First-principles data

hexagonal YInO3 [No. 185]
functional: r2SCANh
ε∞: 3.84

6H-perovskite Ba3MgSb2O9
functional: r2SCAN+D3
ε∞: 3.70

barite-type KClO4
functional: BLYP
ε∞: 2.13

double perovskite La2MgTiO6, at the r²SCAN equilibrium geometry
functional: r2SCAN with independent particles and HSE06's gap
ε∞: 4.45

3C-SiC
functional: PBE
ε∞: 7.00
lab value: electronic permittivity 6.52

BaHo2CuO5 [No. 62]
functional: BLYP
ε∞: 6.23

scheelite SrWO4 [No. 88], r2SCAN+rVV10 optimized structure
functional: r2SCAN
ε∞: 3.39

GdFeO3 [Pnma]
functional: PBE0
ε∞: 5.07

Pb5(PO4)3Cl [No. 176]
functional: revPBE
ε∞: 4.12

α-BeO
functional: PBE+D3
ε∞: 3.09
lab value: electronic permittivity 2.9 (from n squared)

RbCoF3 [No. 221], r2SCAN+D3 geometry
functional: PBEsol+U
remark: on the structure from r²SCAN+D3
ε∞: 2.69
lab value: electronic permittivity 2.18 (infrared reflectivity fit)

1T-ZrS2 [P-3m1]
functional: HSEsol
ε∞: 7.33
lab value: electronic permittivity 9.23 (in the basal plane, infrared reflectivity)

chalcopyrite ZnSiAs2 [No. 122]
functional: r2SCAN
ε∞: 11.0
lab value: electronic permittivity 10.475 (along c)

spinel CdIn2S4
functional: r2SCAN+D3
ε∞: 6.34
lab value: electronic permittivity 6.5

rhombohedral KIO3
functional: revPBE
remark: it relaxed far from the starting structure
ε∞: 2.89

Sr2CuO2Cl2 [No. 139], at the r²SCAN equilibrium geometry
functional: r2SCAN with independent particles and r2SCAN's gap
ε∞: 5.40
lab value: electronic permittivity 3.8 (quoted experimental value)

orthorhombic BiNbO4
functional: revPBE+D3
ε∞: 6.07

GaP, geometry optimized at the r²SCAN-D4 level
functional: r2SCAN
ε∞: 9.30
lab value: electronic permittivity 9.08

chalcopyrite ZnSiP2
functional: PBE
ε∞: 10.6
lab value: electronic permittivity 9.26 (in the basal plane, 300 K, infrared reflectivity)

NaCl
functional: r2SCAN
ε∞: 2.41
lab value: electronic permittivity 2.34

LiFePO4 [No. 62]
functional: B3LYP
ε∞: 2.92

kotoite-type Ni3(BO3)2, DFT+U geometry obtained with the r2SCAN functional
functional: r2SCAN+U with independent particles and r2SCAN+U's gap
ε∞: 3.75

LiAl(PO4)(OH) [P-1]
functional: r2SCAN
ε∞: 2.63

Sr2CuO2Br2 [I4/mmm], on the r2SCAN+U+rVV10 structure
functional: r2SCAN+U+rVV10 with independent particles and G0W0's gap
ε∞: 4.21

LiGdF4 [I41/a]
functional: revPBE+D3
ε∞: 2.41

stibnite-type Bi2S3
functional: r2SCANh
ε∞: 10.2
lab value: electronic permittivity 10.9 (orthorhombic)

ZrSe3 [P21/m]
functional: HSE06
ε∞: 7.47

CaSi2B2O8 [No. 62], r2SCAN+rVV10 optimized structure
functional: r2SCAN
ε∞: 2.71

double perovskite Ca2InNbO6
functional: LDA
ε∞: 4.81

Sr(NO3)2 [No. 205]
functional: BLYP
ε∞: 2.44
lab value: electronic permittivity 2.46

hexagonal CdSe, geometry optimized at the r²SCAN-D4 level
functional: r2SCAN
ε∞: 6.37
lab value: electronic permittivity 5.98 (wurtzite, averaged)

zinc-blende CdTe [F-43m]
functional: B3LYP
ε∞: 7.44
lab value: electronic permittivity 7.3 (single crystal, 293 K, polished on pitch, infrared reflectivity)